DFT results

DFT-r2SCAN predicts that ordered Sn2.5Si0.5C (space group R3m, rhombohedral) has an E_form of 0.62 eV/atom.

DFT-HSE06 gives CaGaSi (space group Imma, orthorhombic) a calculated band gap Eg of 0.00 eV. Experimentally, CaGaSi (phase not stated) has a band gap of 0 eV (a metal, no gap).

PET-MAD-S 1.6 (machine-learned potential) predicts that HgZn4STe4 (space group R3m) (-0.5% uniaxial strain along [1-100]) (remark: without LO-TO splitting) has a highest phonon wavenumber at q = 0 (without LO–TO splitting) of 295 1/cm.

N12-SX predicts that MnSnF6 (space group P-1, triclinic) (remark: not the ground state) has a net spin moment of 0.62 Bohr magnetons per atom.

DFT-HSE06 gives NiZnGe (space group Pmmm, orthorhombic) a minimum optical phonon frequency ω_min at the Γ point (imaginary modes negative) of 78.62 1/cm.

SevenNet-0 (machine-learned potential) predicts that NbVN2 (space group Pmc21) has a minimum optical phonon frequency ω_min at the Γ point (imaginary modes negative) of 87.61 1/cm.

AM05 gives Ga2AlAs3 (space group I-4m2, tetragonal) (cell parameters taken from Ga2AlP3) a calculated Eg^dir of 1.612 eV.

DFT (LDA) predicts that Zr2SSe2Te (space group P3m1, trigonal) has an E_form of -1.31 eV/atom.

DFT (LDA) gives RbPbIrH6 (space group P3m1, trigonal) a calculated Eg^dir of 2.030 eV.

DFT-r2SCAN gives L12 Ni3Ge (space group Pm-3m) (-3% biaxial strain in the (111) plane) (remark: doubtful: the average over energy may be far from the value at the Fermi level itself, and can even change the other way) an electronic DOS in a window of about ±0.2 eV centered on the Fermi energy of 0.547 states/eV per atom.

DFT-r2SCAN predicts that ZrZnCuIn (space group F-43m, cubic) has a crystallographic density Dx of 8.154 g cm⁻³, a mean distance to the closest neighbouring atom of 2.809 Å, an a of 6.486 Å and a ⟨d⟩ from the Zn site to its 8 NNs of 2.809 Å.

DFT-PBEsol gives RaPdO3 (space group P63mc, hexagonal) a static dielectric constant of 14.6.

optB88-vdW predicts that Cs2B2ZrO6 (space group R-3m, rhombohedral) (remark: doubtful: it relaxed to a cell whose proportions differ from the given one's by over 8%) has a calculated band gap Eg of 3.34 eV.

DFT (LDA) predicts that Sr2PbO4 (strontium orthoplumbate) (space group I4/mmm, tetragonal) has an average electron effective mass of 0.38 mₑ.

DFT-r2SCAN predicts that CdMgZnTe3 (space group Cc) has a volume per atom of 32.4 Å³ per atom.

DFT-r2SCAN predicts that TaRu4Al3 (space group Pmmm, orthorhombic) has a volume per atom of 13.9 Å³ per atom.

TPSSh predicts that Cu2B2STe2Se (space group C2, monoclinic) has a calculated Eg^dir of 1.511 eV.

DFT-PBEsol predicts that In2AlNAs2 (space group P3m1) has a Debye temperature ΘD from the average sound velocity of 282.4 K.

BLYP gives ordered Mg0.4Zn0.6Te (space group I-4m2, tetragonal) a calculated Eg^dir of 1.504 eV.

DFT-r2SCAN predicts that BaMgCd (space group P-6m2, hexagonal) (cell parameters taken from BaMgAg) has an electronic DOS in a window of about ±0.2 eV centered on the Fermi energy of 0.986 states/eV per atom, an average Fermi velocity of 4.213 10⁵ m/s, a direction-averaged ωp of 4.353 eV, an ab-plane unscreened plasma frequency of 4.520 eV, a Drude ħω_p (c-axis component) of 3.999 eV and a product of resistivity and electron mean free path, averaged over directions of 15.49 10⁻¹⁶ Ω m².

DFT-HSE06 gives Cd3Hg5S6Se2 (space group P3m1) an E_form of -0.42 eV/atom.

PBE0 gives Al3B2As5 (space group Imm2, orthorhombic) a bulk modulus B0 of 95 GPa.

LCBOP (force field) gives diamond (carbon) ([110], [001] shear strain component = +4.5%) a strain energy of 22.93 meV atom⁻¹ and a shear stress of 30.37 GPa.

DFT-PBEsol gives Na2Bi2O2SSe (space group P4mm, tetragonal) (+1.5% strain along the [001] axis, no transverse cell relaxation) a strain energy of 1.175 meV atom⁻¹ and a σ (uniaxial, tension positive) of 1.324 GPa.

HLE16 gives CsMgCuSe2 (space group Cmme, orthorhombic) (remark: doubtful) a directionally averaged hole effective mass (harmonic mean) of 2.007 mₑ.

DFT-PBEsol gives MgHgZn2Te4 (space group I-4) a bulk modulus B0 of 44 GPa.

DFT-PBEsol predicts that Ag2TlBiCl6 (space group R3, rhombohedral) (remark: without LO-TO splitting) has a highest phonon wavenumber at q = 0 (without LO–TO splitting) of 250 1/cm.

rigid-ion Morse (force field) predicts that SrZrO3 (SZO) (space group R-3, rhombohedral) has a volume per atom of 15.4 Å³ per atom. In experiments on SrZrO3 (Pnma), the volume is 13.79 Å³/atom (diffraction).

HISS predicts that TiSeTe (space group P-3m1, trigonal) has a calculated band gap Eg of 0.00 eV.

PBEsol+D3(BJ) predicts that H4GeNCl3 (space group R3, rhombohedral) (at 2 GPa) (remark: without LO-TO splitting) has a highest phonon wavenumber at q = 0 (without LO–TO splitting) of 3265 1/cm.

MACE-MPA-0 (machine-learned potential) gives MgAlGaSnAs4 (space group I-4, tetragonal) (at 3 GPa) (remark: without LO-TO splitting) a highest phonon wavenumber at q = 0 (without LO–TO splitting) of 344 1/cm.

DFT-HSE06 gives MgHg2BeTe4 (space group P-4m2, tetragonal) a calculated band gap Eg of 1.41 eV.